According to r2SCAN+rVV10, BaLa2S4 in Pnma (for T = 300 K) has a κph ∥ a of 1.5 W/m-K, a κ_lat (b axis) of 3.0 W/m-K and a κL,c of 1.6 W/m-K. At the r2SCAN+rVV10 level, Ca2CuO2Br2 in I4/mmm shows an atomic volume of 18.2 Å³ per atom. Measurements on it find a volume of 18.52 Å³/atom (diffraction).